{"formula": "tetragonal BeHg₂Zn₂Se₅", "sg": "I4̄m2, no. 119", "case": "uniaxial [100] strain of +1.2%", "xc": "DFT-HSE06", "calculated bandgap energy [eV]": 1.3}
{"formula": "orthorhombic ordered LaHf₀.₅Zr₀.₅Ge", "sg": "Immm, no. 71", "xc": "DFT-HSE06", "calculated bandgap energy [eV]": 0.0}
{"formula": "tetragonal GaAl₂N₃", "sg": "I4/mmm, no. 139", "measured": "GaAl2N3 (alloy, P63mc): band gap = 4.87 eV (film, optical transmittance and reflectance)", "xc": "DFT-HSE06", "calculated bandgap energy [eV]": 4.0}
{"formula": "cubic WRu₂Cu", "sg": "Fm3̄m, no. 225", "xc": "r2SCAN-L", "calculated bandgap energy [eV]": 0.0}
{"formula": "tetragonal ReGaSi", "sg": "P4/nmm, no. 129", "xc": "HISS", "calculated bandgap energy [eV]": 0.9}
{"formula": "tetragonal RbAgMgCl₄", "sg": "I4mm, no. 107", "xc": "DFT-HSE06", "calculated bandgap energy [eV]": 4.0}
{"formula": "monoclinic scandium orthotantalate", "sg": "C2/c, no. 15", "xc": "r2SCAN+D3(BJ)-ATM", "calculated bandgap energy [eV]": 4.3}
{"formula": "orthorhombic carbon bisulfide", "sg": "Cmce, no. 64", "xc": "HSE06+D3", "calculated bandgap energy [eV]": 4.3}
{"formula": "tetragonal zinc molybdenum oxide", "sg": "I4₁/a, no. 88", "case": "at 4 GPa", "measured": "ZnMoO4 (P2/c): optical gap = 3.17 eV (at an unstated temperature, by optical absorption, on a powder of microcrystals)", "xc": "GLLB-SC", "calculated bandgap energy [eV]": 3.2}
{"formula": "Cd3HgS4", "sg": "R3m", "xc": "DFT-HSE06", "calculated bandgap energy [eV]": 1.4}
{"formula": "rhombohedral HgZn₂S₃", "sg": "R3m, no. 160", "xc": "DD-PBE0", "calculated bandgap energy [eV]": 1.6}
{"formula": "monoclinic ordered Sr₀.₅Ca₀.₅Bi₂O₄", "sg": "Cm, no. 8", "case": "biaxially strained by -1.2% in the (100) plane", "xc": "r2SCAN+D4", "calculated bandgap energy [eV]": 3.2}
{"formula": "triclinic SeTe₂", "sg": "P1, no. 1", "case": "biaxially strained by +0.5% in the (001) plane", "xc": "SCAN", "calculated bandgap energy [eV]": 0.7}
{"formula": "tetragonal Ti₄Pt₄In₂BiSb", "sg": "I4̄, no. 82", "case": "uniaxial [110] strain of +3%", "xc": "DFT-HSE06", "calculated bandgap energy [eV]": 1.1}
{"formula": "Ti2Ge", "sg": "I4/mmm", "xc": "DFT-HSE06", "calculated bandgap energy [eV]": 0.0}
{"formula": "rhombohedral InGa₅As₆", "sg": "R3, no. 146", "xc": "DFT-r2SCAN", "calculated bandgap energy [eV]": 0.7}
{"formula": "monoclinic Sr₂CaSnTe₂Se₂", "sg": "P2/m, no. 10", "case": "shear strain of +2.4% between the [001] and [010] directions", "xc": "DFT-r2SCAN", "calculated bandgap energy [eV]": 2.0}
{"formula": "monoclinic InGaAlSb₂As", "sg": "Cc, no. 9", "xc": "evGW@r2SCAN", "calculated bandgap energy [eV]": 1.3}
{"formula": "monoclinic Cd₃HgZn₂Te₆", "sg": "Cm, no. 8", "case": "biaxially strained by +1% in the (100) plane", "xc": "DFT-HSE06", "calculated bandgap energy [eV]": 1.3}
{"formula": "monoclinic ordered Cs₀.₅K₀.₅CdAs₀.₂₅P₀.₇₅", "sg": "Cm, no. 8", "case": "at 1 GPa", "xc": "DFT-r2SCAN", "calculated bandgap energy [eV]": 0.6}
{"formula": "tetragonal Mg₂Y₂HgAu₃", "sg": "I4mm, no. 107", "xc": "TM", "calculated bandgap energy [eV]": 0.0}
{"formula": "Ag2ZnPbSe4", "sg": "I-4", "xc": "HISS+SOC", "calculated bandgap energy [eV]": 0.5}
{"formula": "Bi2OS2", "sg": "P4/nmm", "case": "+1% biaxial strain in the (001) plane", "measured": "Bi2OS2 (P4/nmm): optical gap = 0.99 eV (from a Tauc plot that assumes a direct transition, at an unstated temperature, by diffuse reflectance, on a powder)", "xc": "r2SCAN+D3(BJ)", "calculated bandgap energy [eV]": 1.1}
{"formula": "GaAl2P3", "sg": "P3m1", "case": "at 8 GPa", "xc": "DFT (LDA)", "calculated bandgap energy [eV]": 1.2}
{"formula": "LiGaSe2", "sg": "P-4m2", "measured": "LiGaSe2 (Pna21): band gap = 3.65 eV (single crystal, 298 K)", "xc": "PBEsol+SOC", "calculated bandgap energy [eV]": 1.1}
{"formula": "monoclinic Hf₂SnS₄Se₂", "sg": "Cm, no. 8", "xc": "HSE06+D3(BJ)", "calculated bandgap energy [eV]": 0.9}
{"formula": "rhombohedral MgAl₂TiO₆", "sg": "R3, no. 146", "xc": "GW (G0W0 from HSE06)", "calculated bandgap energy [eV]": 6.5}
{"formula": "trigonal Ca₃SrNb₂O₉", "sg": "P3̄m1, no. 164", "xc": "DFT-r2SCAN", "calculated bandgap energy [eV]": 3.5}
{"formula": "monoclinic ordered In₀.₂₅Al₀.₇₅As₀.₇₅P₀.₂₅", "sg": "Pm, no. 6", "xc": "DFT-PBEsol", "calculated bandgap energy [eV]": 1.0}
{"formula": "tetragonal HfV₃P₂", "sg": "I4mm, no. 107", "case": "biaxially strained by -1.5% in the (110) plane", "xc": "DFT-HSE06", "calculated bandgap energy [eV]": 0.0}
{"formula": "ScZrRuCo", "sg": "P4mm", "case": "+1.2% biaxial strain in the (100) plane", "xc": "optPBE-vdW", "calculated bandgap energy [eV]": 0.0}
{"formula": "BiSbP2S2", "sg": "P1", "xc": "HSE06+D3(BJ)", "calculated bandgap energy [eV]": 1.3}